DFT results

- ordered Mg₀.₇₅Hg₀.₂₅Te [P-43m]: DFT (r2SCAN) formation energy E_f of the most favorable swap defect between two different elements -0.02 eV
- intermetallic CaMg₂Bi₂ [P-3m1]: r2SCAN+rVV10 bulk modulus B 40 GPa; vs experiment: bulk modulus 36 GPa (resonant ultrasound spectroscopy)
- calcium mercury antimonide Ca₄Hg₃Sb [I4/mmm]: DFT (r2SCAN) ΔE_f -0.76 eV atom⁻¹
- Dy2S3 [Pnma]: r2SCAN+rVV10 (remark: 4f moments left out) net spin moment 0.00 μB per atom